GAM run on RhLaGe3 (Fmm2) finished: volume per atom = 20 Å³ per atom
DFT (r2SCAN) run on Ba4SbICl4 (Cm), ε_[010] = +1%, uniaxial finished: ε_s = 9
DFT (PBEsol) run on HgCaBr2 (R-3m) finished: conduction-band effective mass = 0.32 m0
WC run on AgTi2 (I4/mmm) (remark: without LO-TO splitting) finished: highest phonon wavenumber at q = 0 (without LO–TO splitting) = 294 1/cm
r2SCAN+D3(BJ) run on ordered BiSbS1.5Se1.5 (R3m) finished: volume per atom = 27 Å³ per atom
rVV10 run on Sn2As2Te5 (P-3m1), -1% equibiaxial strain in (0001) (remark: doubtful) finished: softest optical mode frequency at q = 0 (negative if unstable) = -26.19 1/cm
DFT (PBEsol) run on Sn3Rh4Nb4Sb (P-43m), in the unit cell of Nb4Rh4Bi3Sb finished: softest optical mode frequency at q = 0 (negative if unstable) = 67.01 1/cm
PET-OMat-S (machine-learned potential) run on ordered Ge0.6Si0.4 (R-3m) (remark: without LO-TO splitting) finished: highest phonon wavenumber at q = 0 (without LO–TO splitting) = 456 1/cm
DFT (r2SCAN) run on Al5Ga2P4Sb3 (R3m), +3% equibiaxial strain in (11-20) (remark: without LO-TO splitting) finished: highest phonon wavenumber at q = 0 (without LO–TO splitting) = 423 1/cm
SevenNet-0 (machine-learned potential) run on Pb3SeO4I2 (Amm2) finished: volume per atom = 23 Å³ per atom
DFT (PBEsol) run on NaKSe (P4/nmm) (remark: doubtful) finished: harmonic average of the effective mass of holes over crystal directions = 1.284 m0
DFT (PBEsol) run on CoIrSi2 (Pmn21), in the unit cell of IrPdSi2 finished: electronic density of states near the Fermi level (within about 0.2 eV) = 0.807 states/eV per atom
PET-OMat-S (machine-learned potential) run on Tl2VF4 (I4/mmm), +1.6% equibiaxial strain in (001) finished: volume per atom = 19 Å³ per atom
SOGGA run on ordered Hg0.75Cd0.25Se0.25Te0.75 (Pmm2) finished: E_form = -0.2 eV per atom
DFT (PBEsol) run on YGe2TaO8 (I-4m2) finished: ε_s = 15
hybrid DFT (HSE06) run on Ta2Ba3O8 (R-3m) finished: calculated minimum direct band gap = 6.098 eV
PET-OMat-S (machine-learned potential) run on LaTi2GaC (P4/mmm) finished: bulk modulus = 97 GPa
DFT (r2SCAN) run on Rh3Cr (Pm-3m) finished: volume per atom = 14 Å³ per atom
optPBE-vdW run on ordered Hf0.5Zr0.5Se1.25Te0.75 (Pm) finished: E_form = -1.2 eV per atom
DFT (LDA) run on Co2Si (P-62m) finished: calculated band gap E_g = 0.0 eV; vs observed: Co2Si (Pnma): band gap 0 eV (metallic, no gap)
DFT (r2SCAN) run on YSn3Sb4 (Pm-3m) (remark: doubtful: the cell and its end members may not have kept one structure) finished: mixing enthalpy with respect to Fm-3m SnSb and Fm-3m YSb = 93.22 meV per atom
DFT (r2SCAN) run on Cd2ZnSSe2 (P3m1) finished: softest optical mode frequency at q = 0 (negative if unstable) = -67.20 1/cm
DFT (r2SCAN) run on AgTi (P-6m2), superlattice with a 3 + 3 repeat finished: volume per atom = 17 Å³ per atom; vs observed: AgTi (P4/mmm): volume 17.17 Å³/atom (diffraction)
DFT (r2SCAN) run on ordered In0.25Al0.75As0.5Sb0.5 (R3m) finished: E_form = -0.4 eV per atom
rSCAN run on L21 GaCo2Fe, +1.5% strain along the [111] axis, no transverse cell relaxation finished: electronic density of states near the Fermi level (within about 0.2 eV) = 0.428 states/eV per atom, Fermi velocity averaged over the Fermi surface = 4.647 10⁵ m/s, spin polarisation of the electronic states near the Fermi level = -13.63 %, max. atomic spin moment m_s = 2.934 Bohr magnetons
DD-RSH-CAM run on SrVAsO6 (P312) finished: calculated band gap E_g = 4.6 eV
DFT (PBEsol) run on ScLu3Se3O4 (Amm2) (remark: doubtful: the k-mesh, or the interpolation on it, may be too coarse) finished: harmonic average of the effective mass of holes over crystal directions = 0.094 m0
optB86b-vdW run on NiLaGe (I41md) finished: calculated band gap E_g = 0.0 eV
DFT (r2SCAN) run on Fr2PI3Br2 (Cm) finished: highest Gamma-point phonon wavenumber of the calculated cell = 361.6 1/cm, mixing enthalpy with respect to I4mm Fr2PBr5 and I4mm Fr2PI5 = 6.859 meV per atom
DFT (r2SCAN) run on SrIrSi (P4/nmm) finished: electronic density of states near the Fermi level (within about 0.2 eV) = 0.468 states/eV per atom, directionally averaged bare plasma frequency = 3.541 eV, bare in-plane plasma frequency ω_p,ab = 3.235 eV, intraband plasma energy for polarisation parallel to the c axis = 4.084 eV, direction-averaged ρλ = 20.69 10⁻¹⁶ Ω m², bulk resistivity × MFP, basal plane = 24.03 10⁻¹⁶ Ω m²
AM05 run on Sr6Ir3Zn2Cd (Cm) (remark: doubtful: it includes the strain energy of another functional's geometry) finished: E_form = -0.2 eV per atom
DFT (PBEsol) run on Zn3PbS4 (P-43m) (remark: without LO-TO splitting) finished: highest phonon wavenumber at q = 0 (without LO–TO splitting) = 299 1/cm